DFT (PBE) gives intermetallic K₂PdBi₂ (Cmcm) (non-spin-polarized) a cell volume per atom of 38.4 Å^3/atom.
DFT (PBE) gives GdHO (Pnma) a mass density of 7.25 g/cm^3, an energy relative to competing phases of -30 meV/atom and an E_coh per atom of 5.24 eV/atom.
r2SCAN meta-GGA gives Ti2ZnIn (Fm-3m) (remark: the magnetic order is undecided) a maximum magnetic moment on an individual atom of 0.40 Bohr magnetons, a magnetisation μ0M of 0.16 T, a magnitude of the spin polarisation of the Fermi-level density of states of 53 % and an energy gain of the FM state over the most stable alternative spin configuration of 4 meV per magnetic atom.
r²SCAN+rVV10 gives Cs2AuBr (R-3m) a mass density of 4.86 g/cm^3, an energy relative to competing phases of 77 meV/atom and an E_coh per atom of 2.83 eV/atom.
HSE06 hybrid DFT predicts that Li₂CrO₄ (lithium chromium oxide) (Pmn2₁) has a calculated VBM–CBM gap of 4.51 eV.
DFT (PBE) gives KSrCoH₆ (potassium strontium cobalt hydride) (P6₃mc) an E_form of -0.37 eV/atom.
r2SCAN meta-GGA predicts that intermetallic NbNiSn (F-43m) has a net magnetic moment μ of 0.00 μ_B/atom.
r2SCAN meta-GGA predicts that intermetallic LaRu₃Be₂ (P6/mmm) has a net magnetic moment μ of 0.00 μ_B/atom.
r2SCAN meta-GGA predicts that ScCrC₂ (scandium chromium carbide) (P6₃/mmc) (non-spin-polarized) has a cell volume per atom of 10.2 Å^3/atom.
r2SCAN meta-GGA predicts that Mg₂ZnN₂ (magnesium zinc nitride) (R-3m) has an E_form of -0.66 eV/atom.
r²SCAN+U fit to orders gives Mn₃F₈ (manganese fluoride) (P-1) a magnon bandwidth W from a fit to the energies of magnetic configurations of 48 meV, a paramagnetic Curie temperature θp by total-energy mapping of magnetic orders of 160 K and a spin-wave stiffness constant from a fit to the energies of magnetic configurations of 23 meV Å².
r2SCAN meta-GGA predicts that Na2La2O2Br5 (C2/m) has a mass density of 4.52 g/cm^3, an energy relative to competing phases of 13 meV/atom and an E_coh per atom of 4.47 eV/atom.
r²SCAN+rVV10 predicts that U₂O₅ (uranium oxide) (Pbam) has a bulk modulus B0 of 164 GPa.
DFT (PBE) predicts that SiBO₃ (R-3c) has a cell volume per atom of 9.1 Å^3/atom.
r²SCAN+U+rVV10 gives TiCl₂F (P4₂/mmc) a cell volume per atom of 20.4 Å^3/atom.
r2SCAN meta-GGA predicts that Ni₅H (nickel hydride) (I4/m) has a maximum magnetic moment on an individual atom of 0.71 Bohr magnetons, a magnetisation μ0M of 0.67 T, a magnitude of the spin polarisation of the Fermi-level density of states of 78 % and an energy gain of the FM state over the most stable alternative spin configuration of 50 meV per magnetic atom.
vdW-DF3-opt2 predicts that ScY₃O₄Br₄ (Amm2) has a mass density of 4.94 g/cm^3 and an energy relative to competing phases of 14 meV/atom.
r2SCAN meta-GGA predicts that BaNi₂P₂ (barium nickel phosphide) (I4/mmm) has a mass density of 5.72 g/cm^3, an E_coh per atom of 4.51 eV/atom and a total DOS at the Fermi energy of 0.661 per eV per atom.
In the lab, Tl3B3S10 (P-1) shows a volume of 21.79 Å³/atom (diffraction). r2SCAN meta-GGA gives Tl₃B₃S₁₀ (P-1) a cell volume per atom of 22.5 Å^3/atom.
r2SCAN meta-GGA gives NaBTeO₅ (P-1) an E_form of -1.70 eV/atom.
HSEsol gives KNaS (potassium sodium sulfide) (P-43m) a calculated VBM–CBM gap of 3.36 eV.
r2SCAN meta-GGA gives MnPd₃Te₄ (manganese palladium telluride) (P-3m1) a net magnetic moment μ of 0.51 μ_B/atom.
r²SCAN+U+rVV10 gives MnPdCl₆ (manganese palladium chloride) (R-3) an E_form of -0.88 eV/atom.
r²SCAN+rVV10 predicts that MoVO₄F₃ (Cmc2₁) has a cell volume per atom of 12.8 Å^3/atom.
r2SCAN meta-GGA gives intermetallic Mn₂CoNi₂ (I4/mmm) an E_form of -0.15 eV/atom.
r²SCAN+U predicts that Ba2GdWO6 (R-3) has a mass density of 7.78 g/cm^3 and an energy relative to competing phases of 2 meV/atom.
r2SCAN meta-GGA predicts that YLiSiO₄ (Pnma) has an E_form of -3.25 eV/atom.
HSE06 hybrid DFT predicts that KNaCoO₃ (potassium sodium cobalt oxide) (P2₁) has a cell volume per atom of 16.2 Å^3/atom.
As measured, VNaO3 (Pnma) has a volume of 13.85 Å³/atom (diffraction). r2SCAN meta-GGA gives metamunirite (VNaO₃) a cell volume per atom of 14.5 Å^3/atom.
In experiments on OsO2 (P42/mnm), the density is 11.37 g/cm³ (tetragonal, 294 K) and the cohesive energy is 5.47 eV per atom (heats of formation). r2SCAN meta-GGA gives rutile OsO₂ a mass density of 11.59 g/cm^3, an energy relative to competing phases of -33 meV/atom, an E_coh per atom of 5.65 eV/atom and a total DOS at the Fermi energy of 0.35 per eV per atom.
HSE06 hybrid DFT gives LiLuO₂ (lithium lutetium oxide) (P6₃mc) an E_form of -2.98 eV/atom.
r²SCAN+U predicts that K₂NiF₅ (potassium nickel fluoride) (Immm) has a maximum magnetic moment on an individual atom of 0.90 Bohr magnetons, a magnetisation μ0M of 0.00 T and an energy gain of the FM state over the most stable alternative spin configuration of -70 meV per magnetic atom.